| Crystal | Space group | System | Functional | Remark | Calculated minimum direct band gap [eV] | experiment |
|---|---|---|---|---|---|---|
| Sc2S2Se | P-3m1 | - | HSE03 | - | 2.121 | - |
| K2NiAs2 | Cmcm | - | HSEsol | - | 1.380 | - |
| AgCuO | Cmme | at 2.5 GPa | PBE+U | - | 0.643 | - |
| Al2SeS | P-6m2 | -3.6% biaxial strain in the (0001) plane | LDA | - | 2.308 | - |
| O3-NaRhO2 | R-3m | +3% biaxial strain in the (0001) plane, other dimensions held | HSE06@PBE | - | 3.163 | unstrained NaRhO2 (R-3m): band gap 1.8 eV (298 K, UV-vis diffuse reflectance) |
| cubic perovskite silver tantalate | - | - | r2SCAN | - | 2.607 | - |
| ZrO2 | I41/amd | on the lattice of TiO2 | PBE | - | 4.103 | unstrained ZrO2 (monoclinic, P21/c): smallest direct gap 5.3 eV (electron energy loss spectroscopy) |
| AuTeI | P21/c | +3% biaxial strain in the (010) plane, other dimensions held | PBE0@PBE | - | 2.084 | unstrained AuTeI (P21/c): optical gap 0.9 eV (approximate value, spectral reflectance) |
| Zr4HfO10 | Immm | at 6 GPa | HSE06 | - | 5.210 | - |
| TiGeSi2N4O2 | P1 | +2% uniaxial strain along [010] | HSEsol | - | 4.112 | - |
| In3AlN4 | Pc | +2% biaxial strain in the (001) plane | HSE06@PBE | - | 1.157 | - |
| Al2AsSbO8 | P222 | - | LDA | - | 2.453 | - |
| Cd2HgSeTe2 | P3m1 | -0.75% biaxial strain in the (0001) plane | r2SCAN | doubtful: the gap is so narrow that the bands may be crossed or inverted | 0.016 | - |
| InGaN2 | P3m1 | +0.5% biaxial strain in the (10-10) plane | HSE06@PBE | - | 1.098 | In0.5Ga0.5N (alloy, wurtzite, P63mc): band gap 1.75 eV (film, 295 K, optical absorption) |
| Bi6SSe4Te4 | - | sheet | PBEsol0 | - | 2.209 | - |
| gamma-copper(I) iodide | - | -1% biaxial strain in the (111) plane | GFN1-xTB (tight binding) | - | 2.681 | unstrained CuI (sphalerite, F-43m): band gap 2.95 eV (298 K, direct) |
| HfWO5 | Amm2 | - | PBE | doubtful: the gap is so narrow that the bands may be crossed or inverted | 0.255 | - |
| W3MoS8 | Imm2 | - | PBE | - | 1.586 | Mo0.25W0.75S2 (alloy, P63/mmc): band gap 2.27 eV (1 layer, 300 K, scanning tunnelling spectroscopy) |
| TiSn3S8 | R-3m | - | r2SCAN | - | 0.926 | - |
| MoWS4 | P-6m2 | - | PBE | - | 1.509 | MoWS4 (alloy, P63/mmc): smallest direct gap 1.92 eV (80 K, reflectance) |
| Pb2SSe | P4/mmm | - | BLYP | - | 0.750 | PbS0.5Se0.5 (alloy, Fm-3m): band gap 0.33 eV (300 K) |
| Ga4SbP3As2 | Cm | - | PBE0@PBE | - | 1.474 | - |
| sulfur | P3221 | - | HSE06@PBE | - | 3.614 | - |
| MgZnO2 | R3m | - | revPBE+D3 | - | 1.849 | MgZnO2 (alloy, P63mc): band gap 4.5 eV (film) |
| CsBiF4 | R-3m | at 1.5 GPa | HSE06@PBE | - | 6.090 | - |
| alpha-quartz SiO2 | P3221 | - | PBE | - | 5.976 | SiO2 (P42/mnm): optical gap 8.75 eV (single crystal, 290 K, optical absorption threshold) |
| Cu2ScGaO4 | P-3m1 | - | HSE06 | - | 2.960 | - |
| Ga2PAs | P3m1 | - | TASK | - | 1.719 | GaP0.5As0.5 (alloy, F-43m): smallest direct gap 2.04 eV (polycrystal, 1e+17 carriers per cm³, 300 K, electroreflectance) |
| Rb3As5O9 | P31m | on the lattice of Cs3As5O9 | BLYP | - | 3.172 | - |
| Mg3SSeTe | P3m1 | - | HSE06@PBE | - | 2.169 | - |
| cubic SrTiO3 | Pm-3m | - | r²SCAN0 | - | 4.645 | smallest direct gap 3.75 eV (cubic perovskite) |
| Hf3SnO8 | P-4m2 | at 6 GPa | HSE06@PBE | - | 4.484 | - |